rev-vdW-DF2 predicts that rhombohedral ordered YPtAs0.5Sb0.5 (R3m) has a V/N of 23.1 A^3/atom. RPBE gives monoclinic CuGaSSe (Cc) (biaxial ε_∥ = +1.2%, (100) plane) a V/N of 22.7 A^3/atom. PBEsol gives tetragonal TiCo (P4/nmm) a V/N of 13.0 A^3/atom. PBEsol gives rhombohedral Ag (R-3m) ([1-100] axis strained by +3%, remaining dimensions unchanged) (remark: doubtful) an energy difference ΔE with respect to the unstrained lattice of 7.659 meV per atom. Stillinger-Weber (force field) predicts that trigonal Zn6S3SeTe2 (P3m1) has a single-crystal elastic constant C44 of 26.91 GPa. PBE predicts that tetragonal TiRuIrAl (P4mm) (+3% [001] uniaxial strain) (remark: without LO-TO splitting) has a highest-frequency Γ mode without LO–TO splitting of 381 cm-1. PET-OMAD-S+D3(BJ) (machine-learned potential) gives rhombohedral BiSb7Te12 (R3m) (biaxial ε_∥ = +2%, (0001) plane) a V/N of 30.2 A^3/atom. PBE gives Ge2Sc2STe4 (Cm) a V/N of 27.7 A^3/atom. PBE0@PBE gives tetragonal ordered W0.5Mo0.5O3 (P4mm) (under an applied pressure of 6 GPa) a calculated E_g of 2.43 eV. PET-OMat-S (machine-learned potential) predicts that tetragonal ordered HgS0.4Se0.4Te0.2 (I-4m2) (Imm2 ordering, 57% unlike pairs) has an energy relative to the Imm2 ordering with 29% unlike pairs of -0.284 meV per atom. LDA predicts that tetragonal WO3 (P4/nmm) (biaxial ε_∥ = -0.8%, (001) plane) has a strain component in the direction normal to (001) of 0.655 %. HSE06@PBE gives Ba2HfZrO6 (P4/mmm) (+1.5% uniaxial strain along [100]) a calculated direct band gap of 5.106 eV. RPBE predicts that cubic HfTa3C4 (Pm-3m) ((111)-plane biaxial strain: +3%, cell clamped out of plane) has an average DOS within approximately ±0.2 eV of the Fermi level of 0.308 states/eV per atom, an energy difference ΔE with respect to the unstrained lattice of 42.53 meV per atom and a half-trace of the in-plane stress tensor (compression negative) of 18.32 GPa. PBE0@PBE gives monoclinic ordered Hf0.5Zr0.5O2 (Pc) a calculated direct band gap of 6.486 eV. r2SCAN gives tetragonal HgP4 (P4_12_12) an electron band mass of 0.25 m_0. r2SCAN gives tiemannite (HgSe) (biaxial ε_∥ = +2.4%, (111) plane) (remark: without LO-TO splitting) a highest-frequency Γ mode without LO–TO splitting of 111 cm-1. As measured, unstrained HgSe (F-43m) has a highest zone-centre phonon of 133 cm⁻¹ (90 K, Raman scattering).